Crystal & Space group & System & expt. & Method & Remark & Result \\
\hline
Hf₂Nb₄CN₅ & #156 & neutral hafnium vacancy (next to 3 C and 3 N), 48-site supercell, all Δμ = 0 relative to the elemental phases & - & r2SCAN meta-GGA & - & formation enthalpy 4.1 eV \\
ScRh2NiB & P4/mmm & - & - & rev-vdW-DF2 & - & electronic density of states near the Fermi level (within about 0.4 eV) 0.163 states/eV per atom \\
Ba₃CaRh₂O₉ & #164 & - & - & HSE06 hybrid DFT & - & largest local magnetic moment (spin contribution) 1.024 Bohr magnetons \\
Hg₃SeTe₂ & #119 & (100) surface plane, 9.1 Å thick film & - & HSE03 & - & ionization potential (IP) 5.3 eV \\
Sc₄AsTe₃Se & #8 & - & - & HSE06 hybrid DFT & - & theoretical energy gap 0.0 eV \\
La₃CuO₆ & - & film, in (110) orientation,, thickness t ≈ 10 Å (ordered-cell indices) & - & HSE06 hybrid DFT & - & theoretical lowest direct band-gap energy E_dir 2.220 eV \\
La₂SnGe₂ & #127 & aluminum incorporated on the tin sublattice, 1/6 substitution & - & HSE06 hybrid DFT & - & electronic density of states near the Fermi level (within about 0.4 eV) 0.351 states/eV per atom \\
Sc2NO & C2/c & (001) surface, 11.1 Å film & - & r2SCAN+rVV10 & - & workfunction 2.0 eV \\
La2RhSn4 & Amm2 & (110) surface, 4.8 Å film & - & GGA-PBEsol & - & electronic density of states near the Fermi level (within about 0.2 eV) 0.605 states/eV per atom \\
Al8As7Sb & Cm & neutral As vacancy (site 1 of 7), 48-atom cell & - & DFT-LDA & - & theoretical largest energy gap near the Fermi level 0.322 eV; theoretical energy gap between occupied and unoccupied states 0.000 eV \\
MgZr₂Al & #123 & neutral argon in an interstitial position, 36-site supercell, all Δμ = 0 relative to the elemental phases & - & PET-OMat-S (machine-learned potential) & - & formation enthalpy 2.6 eV \\
GaSH & #1 & - & - & HSE06+D3(BJ) & - & theoretical largest energy gap near the Fermi level 3.094 eV; theoretical energy gap between occupied and unoccupied states 3.094 eV \\
Pb₄SnS₄Se & #44 & - & - & HSE06 hybrid DFT & - & ΔHf -0.5 eV/atom \\
TiP₂O₆F₂ & #147 & silicon incorporated on the phosphorus sublattice, 1/6 substitution & - & r2SCANh & doubtful & theoretical largest energy gap near the Fermi level 3.553 eV; total spin magnetic moment of the cell 0.500 Bohr magnetons; largest local magnetic moment (spin contribution) 0.049 Bohr magnetons \\
Y₃Ir₂NiAl₃ & #157 & neutral aluminum self-interstitial, 27-site supercell, all Δμ = 0 relative to the elemental phases & - & r2SCAN meta-GGA & - & formation enthalpy 2.3 eV \\
V₂CrC₂ & #36 & - & - & r2SCAN meta-GGA & - & theoretical energy gap 0.0 eV \\
Sc₂Rh₅AlB₂ & #127 & neutral scandium vacancy, 40-site supercell, all Δμ = 0 relative to the elemental phases & - & HSE06 hybrid DFT & doubtful: it includes the strain energy of another functional's geometry & formation enthalpy 4.4 eV \\
Mn2FeSn & F-43m & - & Mn2FeSn (alloy, P63/mmc): saturation moment per atom = 1.045 μB (5 K, neutron powder diffraction) & HSE06 hybrid DFT & - & magnetic moment per atom 2.7 Bohr magnetons per atom \\
Ta₂WMoC₄ & #156 & (112̄0) surface plane, 7.4 Å thick film & - & HSE06 hybrid DFT & doubtful: it includes the strain energy of another functional's geometry & E_surf 3.3 J/m² \\
SrBiO₃ & #15 & tin incorporated on the bismuth sublattice (site 2 of 2), 1/8 substitution & - & TM & doubtful: it includes the strain energy of another functional's geometry & energy of substitution -1.5 eV \\
NbSi & #198 & (001) surface plane, 7.5 Å thick film & - & PET-MAD-S 1.6 (machine-learned potential) & - & E_surf 2.1 J/m² \\
CuP4 & P21/c & (010) surface, 9.7 Å film & - & WC & - & workfunction 4.9 eV \\
Ba₂HgSbBi & #36 & - & - & GGA-PBEsol & without LO-TO splitting & ω_max(Γ) 117 cm^-1 \\
Sc₂FeAu & #123 & neutral scandium-on-iron antisite defect, calculated in a cell of 32 atoms & - & r2SCAN+rVV10 & - & electronic density of states near the Fermi level (within about 0.4 eV) 0.562 states/eV per atom \\
SrReF₆ & #225 & (001) surface plane, 13.0 Å thick film & - & DFT-LDA & - & largest local magnetic moment (spin contribution) 2.173 Bohr magnetons \\
Rb₂CdSn & #63 & - & - & PET-OMAD-S (machine-learned potential) & - & ΔHf -0.2 eV/atom \\
Si₃C & #187 & (112̄0) surface plane, 8.5 Å thick film & - & N12 & doubtful: it includes the strain energy of another functional's geometry & E_surf 0.4 J/m² \\
MgScRhPd & F-43m & (110) surface, 8.9 Å film & - & HISS & doubtful & electronic density of states near the Fermi level (within about 0.2 eV) 0.387 states/eV per atom \\
Sr2AlO4 & I4/mmm & (001) surface, 6.2 Å film & - & HSE06 hybrid DFT & - & theoretical energy gap 0.0 eV \\
infinite-layer SrCuO2 & P4/mmm & - & - & mBEEF & - & electronic density of states near the Fermi level (within about 0.4 eV) 0.182 states/eV per atom \\
Cs₂Tl₂Te₂S & #2 & - & - & GGA-PBEsol & - & volume per atom 40 Å³/atom \\
Mg2BiVO6 & Cmcm & Cl substituting for O (4-fold site), 1 in 24 & - & BEEF-vdW & doubtful: it includes the strain energy of another functional's geometry & energy of substitution 3.4 eV \\